Computed values

| compound | symmetry | system | functional | remark | result | observed |
|---|---|---|---|---|---|---|
| SiO2 | C2/c | -0.75% isotropic strain within the (001) plane | non-SCC DFTB (tight binding) | - | V/N 13.7 Å^3/atom | unstrained SiO2 (C2/c): volume 17.22 Å³/atom (diffraction) |
| HfSi4CGe4 | R3m | pressurized to 5 GPa | DFT (PBEsol) | - | density of states within about 0.2 eV of the Fermi energy 0.393 states/eV per atom | - |
| ordered Hf0.5Zr0.5O2 | Cm | - | DFT (PBEsol) | - | density 6.376 g/cm³; mean nearest-neighbour distance 1.994 Å; a 13.14 Å; length of lattice vector b 3.961 Å; c-axis lattice parameter 6.989 Å; interaxial angle β in the conventional cell 107.1 degrees | - |
| Pb4S2SeTe | Pm | - | rev-vdW-DF2 | doubtful | directionally averaged hole effective mass (harmonic mean) 0.358 m_e | - |